| compound | symmetry | method | result | expt. |
|---|---|---|---|---|
| yttrium niobate | P2_1, no. 4 | r²SCAN+D3(BJ)-ATM | ΔEf -3.4 eV/atom | - |
| WC-type niobium nitride | - | DFT (PBE) | V/N 11 Å3/atom | volume 10.44 Å³/atom (diffraction) |